DFT results

The (010) surface of ZrTaW2C4 (P21/m) (4.7 Å film) was studied in GGA-PBEsol, where its near-Fermi-level density of states (DOS, window half-width ≈ 0.2 eV) equals 0.520 states/eV per atom. The (11-20) face of Al2Ba2Pt (R-3m) (4.3 Å thick film) was studied in HSE06 hybrid DFT, where its near-Fermi-level density of states (DOS, window half-width ≈ 0.2 eV) equals 0.785 states/eV per atom. The (100) surface of Ru2CuAl3 (P4/nmm) (4.2 Å film) was studied in r2SCAN+SOC, where its near-Fermi-level density of states (DOS, window half-width ≈ 0.2 eV) equals 0.650 states/eV per atom. Within PBEsol+D3(BJ), AgGaSe3Zn (Cm) is found to have a near-Fermi-level density of states (DOS, window half-width ≈ 0.2 eV) of 0.038 states/eV per atom. The (101) surface of Y2Au2Sn (P42/mnm) (10.7 Å film) was studied in EV93, where its near-Fermi-level density of states (DOS, window half-width ≈ 0.2 eV) equals 0.628 states/eV per atom. Within HISS, a sheet of NiCuS4 (C2/c) (2 layers) (remark: doubtful: the average over energy may be far from the value at the Fermi level itself, and can even change the other way) is found to have a near-Fermi-level density of states (DOS, window half-width ≈ 0.2 eV) of 0.477 states/eV per atom. Within HSE06 hybrid DFT, the (100) face of Au2PdZn6 (C2/m) (8.3 Å thick film) (remark: doubtful) is found to have a near-Fermi-level density of states (DOS, window half-width ≈ 0.2 eV) of 0.297 states/eV per atom. PTeU (I4/mmm) was studied in PBEsol+SOC (remark: doubtful), where its near-Fermi-level density of states (DOS, window half-width ≈ 0.2 eV) equals 1.808 states/eV per atom, its largest atomic spin magnetic moment equals 0.985 Bohr magnetons and its highest atom-resolved orbital moment mL in absolute value equals 1.491 Bohr magnetons. As measured, it has an ordered moment of 1.44 μB (for U, at liquid helium temperature, by neutron diffraction). Within optPBE-vdW, the (10-10) face of Rh4Sc2SnZn (R-3m) (5.1 Å thick film) is found to have a near-Fermi-level density of states (DOS, window half-width ≈ 0.2 eV) of 0.560 states/eV per atom. Within HSE06 hybrid DFT, AgAl3Ge2Sc3 (P-62m) is found to have a near-Fermi-level density of states (DOS, window half-width ≈ 0.2 eV) of 0.429 states/eV per atom. A (110)-oriented film of Co2Fe3Mn2 (thickness ≈ 11 Å, indices referred to the ordered cell, Pt substituted for the outermost Co) was studied in HSE06 hybrid DFT, where its near-Fermi-level density of states (DOS, window half-width ≈ 0.2 eV) equals 0.260 states/eV per atom, its degree of spin polarisation around EF equals -10.66 % and its largest atomic spin magnetic moment equals 3.840 Bohr magnetons. The (10-10) face of InRuSc (P-62m) (4.4 Å thick film) was studied in r2SCAN meta-GGA, where its near-Fermi-level density of states (DOS, window half-width ≈ 0.2 eV) equals 0.629 states/eV per atom. Ge2NbTa2 (P4/mbm) was studied in HSE06 hybrid DFT, where its near-Fermi-level density of states (DOS, window half-width ≈ 0.2 eV) equals 0.428 states/eV per atom. The (101) face of tetragonal dichromium boride (8.1 Å thick film) was studied in MVS, where its near-Fermi-level density of states (DOS, window half-width ≈ 0.2 eV) equals 0.948 states/eV per atom. The (010) face of GaLa2NiSi2 (Imm2) (4.2 Å thick film) was studied in r2SCAN meta-GGA, where its near-Fermi-level density of states (DOS, window half-width ≈ 0.2 eV) equals 0.625 states/eV per atom. Within HSE06 hybrid DFT, the (110) face of MgRhSb (F-43m) (8.7 Å thick film) is found to have a near-Fermi-level density of states (DOS, window half-width ≈ 0.2 eV) of 0.420 states/eV per atom. The (10-10) surface of Y3MnAl3Si2 (P-62m) (5.9 Å film) was studied in GGA-PBEsol (remark: not the ground state), where its near-Fermi-level density of states (DOS, window half-width ≈ 0.2 eV) equals 0.768 states/eV per atom, its degree of spin polarisation around EF equals -42.66 % and its largest atomic spin magnetic moment equals 2.633 Bohr magnetons. Within GGA-PBEsol, the (110) surface of USb (Pm-3m) (13.0 Å film) is found to have a near-Fermi-level density of states (DOS, window half-width ≈ 0.2 eV) of 2.761 states/eV per atom, a degree of spin polarisation around EF of 85.90 % and a largest atomic spin magnetic moment of 2.456 Bohr magnetons. Cu2ZnSnSeTe3 (Cm) was studied in r2SCAN meta-GGA, where its near-Fermi-level density of states (DOS, window half-width ≈ 0.2 eV) equals 0.058 states/eV per atom. The (010) face of In2PdPt2SnY3 (Amm2) (6.6 Å thick film) was studied in optB88-vdW (remark: doubtful), where its near-Fermi-level density of states (DOS, window half-width ≈ 0.2 eV) equals 0.947 states/eV per atom. A (10-10)-oriented film of EuMg2 (thickness ~11 Å, Ca replacing the outermost Eu atoms) was studied in BEEF-vdW, where its near-Fermi-level density of states (DOS, window half-width ≈ 0.2 eV) equals 0.952 states/eV per atom, its degree of spin polarisation around EF equals 11.80 % and its largest atomic spin magnetic moment equals 6.678 Bohr magnetons. Within GGA-PBEsol, the (100) face of Mo10Ta (C2/m) (11.2 Å thick film) is found to have a near-Fermi-level density of states (DOS, window half-width ≈ 0.2 eV) of 0.787 states/eV per atom. The (101) face of Fe4MnNi5 (P4/m) (8.9 Å thick film) was studied in r2SCAN meta-GGA, where its near-Fermi-level density of states (DOS, window half-width ≈ 0.2 eV) equals 0.592 states/eV per atom, its degree of spin polarisation around EF equals -50.60 % and its largest atomic spin magnetic moment equals 3.802 Bohr magnetons. Ge2MoZr2 (P4/mbm) was studied in DFT-LDA, where its near-Fermi-level density of states (DOS, window half-width ≈ 0.2 eV) equals 0.356 states/eV per atom.